Calculated properties

compound  space group  system  expt.  functional  result
γ-HMnO2  P21/c  at 4 GPa  HMnO2 (P21/c) at ambient pressure: volume = 8.45 Å³/atom (diffraction)  PBEsol  volume 7.8 Å³/atom
ZrCl4  P2/c  at 6 GPa  -  GLLB-SC  electron effective mass 1.21 m_e